First-principles data

Al1 As1 In2 Sb2 (P3m1) by PET-OMat-S (machine-learned potential) → mean atomic volume 32 Å³ per atom
rhombohedral Bi₂Se₃ (R3̄m) by MACE-MPA-0+D3(BJ) (machine-learned potential) → mean atomic volume 28 Å³ per atom; vs measured: volume = 28.38 Å³/atom (diffraction)
O4 Ti1 V1 (Pc), -0.75% [010] uniaxial strain by PET-OMat-S (machine-learned potential) → mean atomic volume 11 Å³ per atom
cubic TlI by GGA-PBE → mean atomic volume 39 Å³ per atom; vs measured: volume = 36.99 Å³/atom (diffraction)
As2 O1 Si2 (Cmc2₁), -2.25% biaxial strain parallel to (100) by PET-OMat-S (machine-learned potential) → mean atomic volume 20 Å³ per atom
Hf1 Nb1 Si4 Ti2 (Pmmm), +1.6% biaxial strain parallel to (100) by GGA-PBE → mean atomic volume 16 Å³ per atom
As1 Cu3 Se4 (I4̄2m), +1.5% [100] uniaxial strain by PET-MAD-S 1.6 (machine-learned potential) → mean atomic volume 21 Å³ per atom
S2 Zr1 (P4₂/nmc) by PET-MAD-S 1.6 (machine-learned potential) → mean atomic volume 21 Å³ per atom